Hf2InC (hafnium indium carbide) (No. 160); r2SCAN+rVV10; volume 17 Å³ per atom
CuNbO3 (C2/m), -1.5% biaxial strain in the (100) plane; HSE06; calculated smallest direct gap 2.412 eV; energy relative to the unstrained cell 2.015 meV/atom; mean in-plane stress, positive in tension -1.494 GPa [experimental value: unstrained CuNbO3 (C2/m): smallest direct gap 2.09 eV (powder, diffuse reflectance)]
Ga2Al2Te3SSe2 (No. 1); MACE-MPA-0 (machine-learned potential); volume 29 Å³ per atom
RbNaLi2Te2 (No. 99); PBEsol; lowest optical phonon at the zone centre (negative if imaginary) 59.94 cm⁻¹; mean lattice thermal conductivity at 300 K 1.016 W/(m K); lattice thermal conductivity across the c axis at 300 K 1.256 W/(m K); mean lattice thermal conductivity at 300 K with a single isotope of each element 1.024 W/(m K); mean electronic relative permittivity 4.761; long-wavelength refractive index (mean over directions) 2.182
LaAu2Al (No. 166); r2SCAN; lowest optical phonon at the zone centre (negative if imaginary) 82.06 cm⁻¹
kyawthuite (SbBiO4); PBEsol; calculated smallest direct gap 2.281 eV
MgZn5CdSe7 (No. 8); r2SCAN; lowest optical phonon at the zone centre (negative if imaginary) 34.75 cm⁻¹
Cs2SeN2 (R-3m); HSE06 (remark: without LO-TO splitting); highest zone-center phonon frequency 2473 cm⁻¹
La2PtSi3 (No. 44); PET-OMAD-S (machine-learned potential); shear modulus (Hill average) 56.34 GPa; Young's modulus (Hill average) 142.8 GPa; Poisson's ratio (Hill average) 0.267; longitudinal speed of sound in a polycrystal 4.917 km/s; transverse speed of sound in a polycrystal 2.772 km/s; elastic Debye temperature 332.6 K [experimental value: LaPt0.5Si1.5 (alloy, hexagonal AlB2-type, P6/mmm): Debye temperature 353 K (calorimetric, specific heat)]
FeRh4Ge3 (No. 123); PBEsol (remark: doubtful: the cell is unstable against strain in DFT); elastic constant C11 204.1 GPa; elastic constant C12 243.5 GPa; elastic constant C13 162.6 GPa; elastic constant C33 302.8 GPa; elastic constant C44 31.68 GPa
Cd3Se2Te (No. 156); PET-OMat-S (machine-learned potential); mean lattice thermal conductivity at 300 K 4.435 W/(m K); lattice thermal conductivity across the c axis at 300 K 4.494 W/(m K); lattice thermal conductivity along the c axis at 300 K 4.316 W/(m K); mean lattice thermal conductivity at 300 K with a single isotope of each element 4.494 W/(m K)
ScTi2Nb3Mo3Ga3 (No. 35); MS-PBEl; formation energy -0.3 eV per atom
NbOCl2Br (No. 12), at 4 GPa; rVV10; lowest optical phonon at the zone centre (negative if imaginary) -54.86 cm⁻¹
V3Al (No. 123), under biaxial strain of -1.6% in the (100) plane; MACE-MPA-0 (machine-learned potential); volume 14 Å³ per atom
BaYAgSSe2 (Cmcm); r2SCAN (remark: without LO-TO splitting); highest zone-center phonon frequency 250 cm⁻¹
AgTlI2 (No. 140), at 2 GPa; PBEsol; volume 30 Å³ per atom [experimental value: AgTlI2 (I4/mcm) at ambient pressure: volume 33.30 Å³/atom (diffraction)]